DFT results

crystal, symmetry, system, experiment, theory, atomic volume [Å^3/atom]
Ag3Sn, P63/mmc, -1.6% biaxial strain in the (10-10) plane, unstrained Ag3Sn (Pmmn): volume 18.49 Å³/atom (diffraction), GGA-PBEsol, 18.0